Computed values

Te2Se, sheet
functional: HSE06+D3
remark: doubtful
ionization energy: 5.94 eV

bct indium
functional: PBEsol
density: 7.392 g/cm³
mean distance to the nearest neighbour: 3.227 Å
lattice constant a: 3.813 Å
lattice constant c: 3.548 Å
mean distance from In to its 10 nearest neighbours: 3.292 Å
experimental value: density 7.31 g/cm³ (face-centred tetragonal, 293 K), a = 4.598 Å (tetragonal, 298 K, face-centred cell)

LaYAu<sub>2</sub>O<sub>4</sub> [P-6m2], superlattice period 2 + 2
functional: PBEsol
volume: 17.6 Å³/atom

YNiPtB2C [Cmme], 1 + 1 superlattice
functional: PBEsol
volume: 11.6 Å³/atom

CaCu<sub>2</sub>Sn<sub>2</sub> [C2/m]
functional: HSE06
energy of formation: -0.34 eV/atom

V<sub>4</sub>MnCrAl<sub>2</sub> [P-4m2], superlattice period 1 + 1
functional: r2SCAN
energy of formation: -0.10 eV/atom

full-Heusler Co<sub>2</sub>FeAl
functional: PBEsol+SOC
net moment: 1.23 μB/atom
experimental value: saturation moment per atom 1.32 μB (L2_1, 4 K)

tetragonal VIr
functional: r2SCAN
lattice constant a: 2.743 Å
lattice constant c: 3.641 Å
density: 14.74 g/cm³
mean distance to the nearest neighbour: 2.660 Å
mean distance from V to its 12 nearest neighbours: 2.688 Å
experimental value: a = 2.77, c = 3.651 Å (diffraction)